trigonal Bi2PrLi3 (P-3m1, trigonal) / GGA-PBEsol / density of states within about 0.2 eV of the Fermi level 1.382 states/eV per atom / spin polarisation near the Fermi level 94.58 % / largest spin moment on one atom 2.023 μB
tetragonal GaNiCo2 (P4/mmm, tetragonal) / GGA-PBEsol / density of states within about 0.2 eV of the Fermi level 1.300 states/eV per atom / mean Fermi velocity 1.650 10⁵ m/s / spin polarisation near the Fermi level -78.57 % / largest spin moment on one atom 1.365 μB
orthorhombic ordered PbZn3Se2Te1.5S0.5 (Fmm2, orthorhombic) / GGA-PBEsol / formation energy -0.44 eV/atom
tetragonal ZnV8 (I4/mmm, tetragonal), +1% uniaxial strain along [100] / r2SCAN meta-GGA / lattice constant c 3.085 Å / density 6.520 g/cm³ / mean distance to the nearest neighbour 2.558 Å / shortest distance from Zn to its first shell of neighbours 2.632 Å / longest distance from Zn to its first shell of neighbours 3.085 Å / mean transverse strain -0.483 %
MoSbF6 (R-3) / r2SCAN meta-GGA / density 4.455 g/cm³ / mean distance to the nearest neighbour 2.078 Å / lattice constant a 5.298 Å / lattice constant c 15.26 Å / mean distance from the Sb site to its 6 nearest neighbours 2.195 Å
C14 YOs2 (P63/mmc), +3.6% biaxial strain in the (0001) plane, other dimensions held / r2SCAN meta-GGA / density of states within about 0.4 eV of the Fermi level 0.991 states/eV per atom / energy relative to the unstrained cell 66.28 meV/atom / mean in-plane stress, positive in tension 14.89 GPa
orthorhombic ordered ScTi3As0.5P1.5 (Amm2, orthorhombic) / TM (remark: doubtful: it includes the strain energy of another functional's geometry) / formation energy -1.10 eV/atom
Cs2SeS2 (Cmc21), -1% uniaxial strain along [001] / DFT-LDA / calculated smallest direct gap 1.083 eV
monoclinic Zn2PbCs2S4 (C2/m, monoclinic), +1.6% biaxial strain in the (001) plane / HSE06 hybrid DFT / calculated band gap 2.29 eV
monoclinic Mg3Cd3S4Se2 (C2/m, monoclinic) / GGA-PBEsol / volume 19.6 Å³/atom
cubic VPbO3 (Pm-3m, cubic), on the lattice of BaVO3 / LDA (VWN) / calculated band gap 0.00 eV
tetragonal Sn2PdSc (P4/nmm, tetragonal) / r2SCAN meta-GGA / calculated band gap 0.00 eV
rhombohedral ordered Li0.5Na0.5PbCl3 (R3, rhombohedral) / MS1 / mean electron effective mass 1.39 m_e
Mo2Re2S3Te5 (P3m1), at 1 GPa / rVV10 / density of states within about 0.4 eV of the Fermi level 0.496 states/eV per atom / spin polarisation near the Fermi level 3.53 % / largest spin moment on one atom 0.183 μB
monoclinic ordered In0.625Ga0.375Te (Pm, monoclinic), +0.5% biaxial strain in the (001) plane / DFT-LDA / volume 27.5 Å³/atom
trigonal Mn2MgO8 (P-3m1, trigonal) / GGA-PBEsol (remark: doubtful: it includes the strain energy of another functional's geometry) / formation energy -1.46 eV/atom
cubic BiAgCs2Br6 (Fm-3m, cubic), +3% biaxial strain in the (111) plane / TPSS / volume 38.7 Å³/atom
TaPd2Au (R-3m) / rev-vdW-DF2 / calculated band gap 0.00 eV
hexagonal RuZrSi (P-62m, hexagonal), +1.5% uniaxial strain along [11-20] / MACE-MPA-0 (machine-learned potential) / volume 16.2 Å³/atom; vs measured: unstrained RuZrSi (P-62m): volume 15.78 Å³/atom (diffraction)
triclinic C10H10Cl2CdN6O2 (P-1, triclinic), +2.4% biaxial strain in the (001) plane / HSE06+D3 / volume 11.3 Å³/atom
hexagonal TlY2RbSe4 (P-6m2, hexagonal), -1% biaxial strain in the (11-20) plane / HSE06 hybrid DFT / strain normal to the (11-20) plane 0.674 %
trigonal SnMgCa2BaSiO8 (P3, trigonal) / r2SCAN meta-GGA / formation energy -2.88 eV/atom
orthorhombic BiSnAg2Te4 (Imma, orthorhombic), Imma order with 46% unlike pairs / GGA-PBEsol / density of states within about 0.4 eV of the Fermi level 0.326 states/eV per atom / energy relative to the P2/m order 2.009 meV/atom
Mg2MnBr6 (R-3) / PBEsol+SOC / calculated band gap 2.05 eV
CoNi5S8 (F-43m), +1.6% uniaxial strain along [110] / optPBE-vdW / density of states within about 0.4 eV of the Fermi level 0.598 states/eV per atom
cubic Li3AsO4 (P-43n, cubic), +1.5% biaxial strain in the (001) plane / PBE0-1/3 / calculated band gap 7.55 eV
orthorhombic Al3Cu3Co2 (Pmmm, orthorhombic) / HSE06 hybrid DFT / density of states within about 0.2 eV of the Fermi level 0.211 states/eV per atom / spin polarisation near the Fermi level -6.20 % / largest spin moment on one atom 1.697 μB
BaTl2Se2O8 (R-3m), +5.4% shear strain between [0001] and [11-20] / GGA-PBEsol (remark: doubtful) / hole mass (harmonic mean over directions) 1.992 m_e
tetragonal Al2Ir2Fe2MnTi (I-4, tetragonal) / GGA-PBEsol / net magnetic moment 0.39 μB/atom
Co2Cu5Ni5 (C2/m), +0.75% biaxial strain in the (001) plane / HSE06 hybrid DFT (remark: doubtful: the average over energy may be far from the value at the Fermi level itself, and can even change the other way) / density of states within about 0.4 eV of the Fermi level 0.267 states/eV per atom
monoclinic ordered Ba0.25Ca0.75O3 (C2, monoclinic) / mBJ / calculated smallest direct gap 5.070 eV
wurtzite-stannite HgCu2GeS4 (Pmn21, orthorhombic), +2.25% biaxial strain in the (010) plane, other dimensions held / GGA-PBEsol (remark: doubtful: two programs disagree under PBEsol) / energy relative to the unstrained cell 10.29 meV/atom